Simulation summary

| Compound | Space group | Case | Method | Remark | Result | experimental value |
|---|---|---|---|---|---|---|
| NiAs-type NbS | P6₃/mmc | biaxially strained by +3% in the (101̄0) plane, cell otherwise fixed | DFT-LDA | without LO-TO splitting | highest Γ-point phonon frequency 355 cm⁻¹ | - |
| HfMoCu | P4/nmm | - | HSE12 | - | computed band gap E_g 0.0 eV | - |
| Pb4ZnS3Se2 | R3m | on the lattice of Pb4CdS3Se2 | DFT (PBEsol) | - | frequency of the lowest Γ-point optical mode (negative values denote imaginary frequencies) -43.45 cm⁻¹ | - |
| Fe₆Al₃VSi₂ | Cmmm | - | DFT (PBEsol) | - | computed band gap E_g 0.0 eV | - |
| ScGeIO₆ | P312 | - | WC | doubtful: it relaxed to a cell whose proportions differ from the given one's by over 8% | volume per atom 11 Å³/atom | - |
| Li₂O | P4₂/mnm | - | DFT-LDA | - | computed band gap E_g 3.5 eV | Li2O (Fm-3m): band gap = 8.0 eV (single crystal) |
| MgPb2S3 | Immm | - | HSE06 hybrid DFT | - | ΔE_f -0.8 eV atom⁻¹ | - |
| TaNi | P4/nmm | - | EAM (force field) | - | elastic stiffness constant C11 121.4 GPa; elastic stiffness constant C12 131.6 GPa; elastic stiffness constant C13 122.8 GPa; elastic stiffness constant C33 176.3 GPa; elastic stiffness constant C44 66.38 GPa | - |
| Cd4Hg2Se4TeS | Cm | - | r²SCAN+rVV10 | - | ΔE_f -0.5 eV atom⁻¹ | - |
| Pb₆SSe₅ | C2/m | (100) plane strained biaxially by +1% | PET-OMat-S (machine-learned potential) | - | volume per atom 30 Å³/atom | - |
| ordered Ga₀.₂Al₀.₈N | I4̄ | - | HISS | - | volume per atom 10 Å³/atom | - |
| Ta2O5 | Pmmn | -1% biaxial strain in the (001) plane | HSE03 | - | computed band gap E_g 3.8 eV | unstrained Ta2O5 (phase not stated): band gap = 3.9 eV |
| As₄Se₃ | R3̄m | 3 GPa | r²SCAN+D3(BJ) | - | a-axis length 3.730 Å; unit-cell edge length c 37.08 Å; crystallographic density D_x 5.983 g/cm3; average nearest-neighbour interatomic distance 2.594 Å; minimum first-shell distance around As 2.510 Å; first-shell As bond distance (max.) 2.756 Å | - |
| ordered In₀.₂Ga₀.₈P₀.₂As₀.₈ | R3m | (0001) plane strained biaxially by +0.75% | HSE06 hybrid DFT | - | computed band gap E_g 0.9 eV | - |
| Ti₂BP | P6₃/mmc | - | PET-OMAD-S (machine-learned potential) | without LO-TO splitting | highest Γ-point phonon frequency 586 cm⁻¹ | - |
| GeSi₈C | R3m | 8 GPa | r2SCAN meta-GGA | - | a-axis length 3.635 Å; unit-cell edge length c 45.08 Å; crystallographic density D_x 2.987 g/cm3; average nearest-neighbour interatomic distance 2.180 Å; minimum first-shell distance around C 1.889 Å; first-shell C bond distance (max.) 1.889 Å | - |
| SnSiC | P3̄m1 | [11̄00] axis strained by +3%, remaining dimensions unchanged | rVV10 | - | computed band gap E_g 0.0 eV | - |
| TiTaCu | P4/nmm | 3 GPa | HSE06 hybrid DFT | without LO-TO splitting | highest Γ-point phonon frequency 264 cm⁻¹ | - |
| Ir₃Sn₂Pb | R32 | - | PET-OMAD-S (machine-learned potential) | - | transverse elastic wave velocity in the polycrystal 1.771 km s⁻¹; Debye temperature from elastic wave velocities 220.1 K | - |
| SnTi₃C₂Ge₂ | Pmm2 | - | SOGGA | - | ΔE_f 0.2 eV atom⁻¹ | - |
| Pd₃In | Pm3̄m | (111) plane strained biaxially by +1.5% | DFT-LDA | - | volume per atom 15 Å³/atom | - |
| ZrAgAl | P-6m2 | +1.5% uniaxial strain along [0001], other dimensions held | r2SCAN meta-GGA | - | DOS within ~0.2 eV of E_F 0.565 states/eV per atom; ⟨v_F⟩ 4.213 10⁵ m/s; E_strain 1.810 meV atom⁻¹; uniaxial stress (tension positive) 2.217 GPa | - |
| wurtzite GaP | - | 1.5 GPa | r2SCAN meta-GGA | - | computed band gap E_g 1.8 eV | GaP (P63mc): band gap = 2.19 eV (nanostructure, film, 10 K, photoluminescence excitation) |
| Mg₂Si | Fm3̄m | - | DFT-LDA | - | frequency of the lowest Γ-point optical mode (negative values denote imaginary frequencies) 263.2 cm⁻¹ | - |